DFT results

La2PtCu3 (space group No. 69), substitutional Ag impurity at the Pt site (Ag(Pt)), site fraction 1/6 | HISS | density of electronic states g(E) within roughly 0.4 eV on either side of the Fermi level 0.509 states/eV per atom
CdS (space group P42/mnm), (110) surface, 7.5 Å film | HSE06 hybrid DFT | work function 4.9 eV; vs experimental value: CdS (P63mc): work function 5.01 eV
Na2SiTeO6 (space group No. 146), neutral vacancy on the Te sublattice (V(Te)), 40 atoms/cell | HSE06 hybrid DFT | mean outward NN displacement Δr around the defect 0.222 Å | greatest distance moved by any host atom 0.272 Å
CaGa4O7 (space group No. 15) | r2SCAN+rVV10 | E_form -2.3 eV/atom
CeIr2Ge2(100) surface (space group No. 129), 4.2 Å slab | DFT (PBEsol) | average nearest-neighbor distance 2.541 Å | slab thickness between the outermost nuclei 2.878 Å | shortest interatomic distance 2.472 Å
ordered Ga0.8Al0.2P0.4As0.6 (space group No. 1), neutral vacancy on the P sublattice (V(P)) (next to 4 Ga), 30-atom supercell, referenced to the pure elements | HSE06 hybrid DFT (remark: doubtful: it includes the strain energy of another functional's geometry) | formation enthalpy 3.8 eV
Hf3V3Ag4 (space group No. 38) | MACE-MPA-0 (machine-learned potential) | cell volume per atom 18 Å^3/atom
LaScB2O6 (space group No. 148), substitutional Ba impurity at the La site (Ba(La)), site fraction 1/4 | r2SCAN+D3(BJ)-ATM | substitution energy 4.3 eV
cubic double perovskite BYNO(110) surface, 5.9 Å slab | r2SCAN meta-GGA | electron affinity χ 2.4 eV
ordered Ge0.4Si0.6(110) surface (space group No. 15), H-passivated thin film, t = 9.4 Å | DFT (PBEsol) | surface formation energy with respect to the bulk and H2 molecules 0.310 J m⁻²
MgPb4S4Se (space group C2/m) | DFT (PBEsol) | lowest zone-center optical phonon frequency (negative if imaginary) 43.10 cm^-1
Pb6SSe5 (space group No. 12) | r2SCAN meta-GGA | cell volume per atom 29 Å^3/atom
MnCr3Al4B4 (space group No. 8) | HSE06 hybrid DFT | calculated band gap 0.0 eV
LaIrPdGa2 (space group No. 129) | HSE06 hybrid DFT | calculated band gap 0.0 eV
Sc5GeTe5(100) surface (space group No. 12), 6.0 Å slab | HSE06 hybrid DFT | density of electronic states g(E) within roughly 0.2 eV on either side of the Fermi level 0.289 states/eV per atom
ordered K0.5Na0.5TlCl4 (space group No. 82) | TM | E_form -1.2 eV/atom
La2BiS (space group No. 166) | r2SCAN+D3(BJ)-ATM+SOC | density of electronic states g(E) within roughly 0.4 eV on either side of the Fermi level 0.461 states/eV per atom
Sr2Ir4ZnSn3 (space group No. 115), neutral vacancy on the Sn sublattice (V(Sn)) (4-fold site), 30 atoms/cell | DFT (PBEsol) | density of electronic states g(E) within roughly 0.4 eV on either side of the Fermi level 0.532 states/eV per atom
RbMoPO5Cl (space group P4/nmm), (100) surface, 9.7 Å film | HSE06 hybrid DFT | max. atomic spin moment m_s 0.903 Bohr magnetons
PtCu2Al (space group No. 12) | r2SCAN meta-GGA | density of electronic states g(E) within roughly 0.4 eV on either side of the Fermi level 0.293 states/eV per atom
CoCu2(11-20) surface (space group No. 187), 7.4 Å slab | HSE06 hybrid DFT | total magnetic moment per atom 0.7 μB/atom
V2Ni9Ga (space group No. 123), substitutional Hg impurity at the Ga site (Hg(Ga)), site fraction 1/4 | DFT (PBEsol) | unit-cell parameter a 3.525 Å | c 10.59 Å | doped-site bond distance d_avg, averaged over the 12 nearest neighbours 2.591 Å | change in cell volume per atom 1.247 %
Sn3Ge4C(11-20) surface (space group No. 156), 8.1 Å slab | HISS | density of electronic states g(E) within roughly 0.2 eV on either side of the Fermi level 0.291 states/eV per atom
M-yttrium niobate, substitutional La impurity at the Y site (La(Y)), site fraction 1/8 | HSE06 hybrid DFT | calculated largest energy gap near the Fermi level 5.280 eV | calculated energy gap between occupied and unoccupied states 5.280 eV; vs experimental value: undoped YNbO4 (monoclinic fergusonite, C2/c): band gap 4.56 eV (powder, 300 K, diffuse reflectance)